## TiMo2S4 [C2/m], (010) surface, 4.7 Å film
r²SCAN results
average nearest-neighbor distance: 2.339 Å
vertical distance between the film's topmost and bottommost nuclei: 3.975 Å
shortest interatomic contact: 2.194 Å

## MgGePb2N4 [I-4], neutral Pb vacancy (site 1 of 2), 32-atom cell
GGA-PBE results
electronic DOS in a window of about ±0.4 eV centered on the Fermi energy: 0.206 states/eV per atom

## MoTe2, As substituting for Te in a sheet, 12.5% As
r²SCAN results
remark: doubtful
E_vac − E_CBM: 5.08 eV

## In2Ga2SSe3 [Cm, #8], two-dimensional crystal, 1 monolayer
PBE+D3 results
electron band mass: 0.17 m_0

## (11-20) CuPt-ordered GaAs0.5Sb0.5 surface, t_film = 6.3 Å
GGA-PBEsol results
average nearest-neighbor distance: 2.507 Å
vertical distance between the film's topmost and bottommost nuclei: 4.874 Å
shortest interatomic contact: 2.443 Å

## Ge2Hf3SiN8 [Pm]
r²SCAN results
theoretical energy band gap: 2.44 eV

## Cu3TeS3Cl [Cm, #8], neutral Te-site vacancy (V_{Te}), 32-atom supercell at +0.5% equibiaxial strain parallel to (11-20), pure elements as reservoirs
r²SCAN results
remark: doubtful: it includes the strain energy of another functional's geometry
formation energy E_f: 1.96 eV

## β-PbO [Pbcm], sheet, 2 layers
HSE06@PBE results
theoretical smallest valence-to-conduction band gap at the same k-point: 3.559 eV
measured: bulk PbO (P4/nmm): smallest direct gap 2.84 eV (300 K, optical absorption)

## BaCaNb2O6 [P4mm]
GGA-PBE results
volume per atom: 13.7 A^3/atom

## Hf3ZrSSe7 [Cm]
PET-MAD-S 1.6+D3(BJ) (machine-learned potential) results
volume per atom: 24.9 A^3/atom

## InGaAlAs3 [Imm2, #44]
TPSS results
electron band mass: 0.04 m_0

## ordered Zr0.75Ti0.25C [Pm-3m, #221], neutral Ti-site vacancy (V_{Ti}), relative to the pure elements, supercell of 32 atoms
r²SCAN results
formation energy E_f: 8.25 eV

## MnNiP [P-62m, #189]
GGA-PBEsol results
unit-cell parameter a: 5.781 Å
c-axis length: 3.404 Å

## (010) BeZnSTe surface [Cm, #8], t_film = 3.9 Å
HSE06@PBE results
ionization potential (IP): 6.43 eV

## (10-10) AlCu surface [R-3m, #166], t_film = 6.4 Å
GGA-PBEsol results
average nearest-neighbor distance: 2.490 Å
vertical distance between the film's topmost and bottommost nuclei: 5.066 Å
shortest interatomic contact: 2.466 Å

## YSc3InN5 [I4mm], Ge substituting for N (next to 2 Sc and 4 Y), 1 in 25
PET-OMat-S+D3(BJ) (machine-learned potential) results
energy of substitution: 7.25 eV

## SbPbAsO6 [P312, #149]
GGA-PBE results
electron band mass: 0.37 m_0

## (110) ordered PbSe0.2Te0.8 surface [I4/mmm, #139], t_film = 12.8 Å
PET-MAD-S 1.6 (machine-learned potential) results
surface energy per unit area: 0.17 J m-2

## AlIn2B3N6 [Cm, #8]
GGA-PBE results
theoretical energy band gap: 1.16 eV

## (010) titania surface [Pnma, #62], t_film = 5.6 Å
MACE-MPA-0 (machine-learned potential) results
remark: doubtful
surface energy per unit area: 0.24 J m-2
measured: TiO2 (rutile, P42/mnm): mean surface energy 2.2 J/m² (surface enthalpy)

## ordered Ga0.8Al0.2Sb [Imm2, #44]
GGA-PBEsol results
heat of formation: -0.12 eV per atom

## CdZnSnO4 [Pmma, #51], substitutional Bi on the Sn site (Bi_{Sn}), 1 out of 4
GGA-PBE results
energy of substitution: 2.10 eV

## cobalt chromite [I41/amd, #141], substitutional Mn on the Co site (Mn_{Co}), 1 out of 4
GGA-PBEsol results
theoretical widest DOS gap near the Fermi level EF: 0.451 eV
theoretical highest occupied to lowest unoccupied eigenvalue gap: 0.451 eV
measured: undoped CoCr2O4 (Fd-3m): band gap 2.5 eV (single crystal, 10 K, optical conductivity onset from reflectivity)

## (11-20) delafossite LaCuO2 surface [R-3m, #166], t_film = 7.7 Å
HSE results
ionization potential (IP): 4.76 eV

## ordered MoS0.5Se1.5 [Cm, #8]
LDA results
remark: doubtful: it includes the strain energy of another functional's geometry
heat of formation: -0.82 eV per atom

## (110) rutile hafnia surface [P42/mnm, #136], t_film = 10.1 Å
LDA results
E_vac − E_CBM: 4.57 eV
measured: HfO2 (phase not stated): electron affinity 2.5 eV

## Ba5Si3 [P4/ncc, #130]
vdW-DF-C09 results
remark: doubtful: it includes the strain energy of another functional's geometry
heat of formation: -0.50 eV per atom
measured: formation enthalpy -339 kJ/mol (give or take 0.054, by Knudsen effusion)

## Hf2P2S [P-3m1, #164]
PET-OMat-S (machine-learned potential) results
volume per atom: 18.7 A^3/atom

## NaLiCl2 [P4/mmm]
PET-OMAD-S+D3(BJ) (machine-learned potential) results
wavenumber of the lowest-lying optical phonon at the Brillouin zone centre (negative if imaginary): 84.82 cm^-1

## Pd2AuAg [P2/m, #10]
GGA-PBE results
electronic DOS in a window of about ±0.4 eV centered on the Fermi energy: 0.553 states/eV per atom

## IrPtGeSi [Pmc21], (110) surface, 9.3 Å film
GGA-PBEsol results
WF: 4.71 eV

## ordered PbS0.5Se0.5 [R-3m, #166], neutral Pb-site vacancy (V_{Pb}), relative to the pure elements, supercell of 28 atoms
GGA-PBEsol results
remark: doubtful
formation energy E_f: 1.84 eV